Simulation summary

| Compound | Symmetry | Case | Theory | Volume [Å³/atom] | measured |
|---|---|---|---|---|---|
| Au3 Rb1 Si1 | R3m | (11-20) plane strained biaxially by +1.5% | HSE06 | 24.1 | - |
| Ni2 Sc1 Zr1 | Fm-3m | - | PBEsol | 15.6 | - |
| zinc-blende MgSe | F-43m | - | MS0 | 26.4 | - |
| Cs2La2SSe3 | P3m1 | - | PET-MAD-S 1.6 (machine-learned potential) | 35.1 | - |
| Ga1 P1 | P6₃/mmc | at a pressure of 2 GPa | r2SCAN | 16.6 | Ga1 P1 (F-43m) at ambient pressure: volume = 20.24 Å³/atom (diffraction) |
| B6 Nb1 V2 | P6/mmm | - | PET-OMAD-S (machine-learned potential) | 8.2 | - |
| Mn1 Se1 | R-3m | - | PET-OMat-S (machine-learned potential) | 19.9 | Mn1 Se1 (P63mc): volume = 24.70 Å³/atom (diffraction) |
| Br1 Cl1 H2 K4 | P2/m | (001) plane strained biaxially by +3% | PBEsol+D3 | 28.3 | - |